Simulation summary

Crystal; Symmetry; System; Method; Atomic volume [Å³ per atom]; experiment
SrIrGe₂; R3̄m, rhombohedral; -; HSE12s; 21.1; -
MgZn5Te6; P3m1; -; PET-OMat-S (machine-learned potential); 30.4; -
Mg2CoZn2Cu; C2/m; -; r²SCAN-L; 14.5; -
MnGa; Pm3̄m, cubic; -; WC; 12.5; -
LiO; P4₂/mnm, tetragonal; -; MACE-MPA-0 (machine-learned potential); 10.2; LiO (P63/mmc): volume 8.47 Å³/atom (diffraction)
Hf₂S; P6₃/mmc, hexagonal; biaxial ε_∥ = -2.4%, (101̄0) plane; DFT-LDA; 18.0; -
Ag₅Sn; R32, rhombohedral; -; PET-MAD-S 1.6 (machine-learned potential); 18.3; -
MoNiAl2; P4mm; -; PET-OMat-S (machine-learned potential); 14.2; -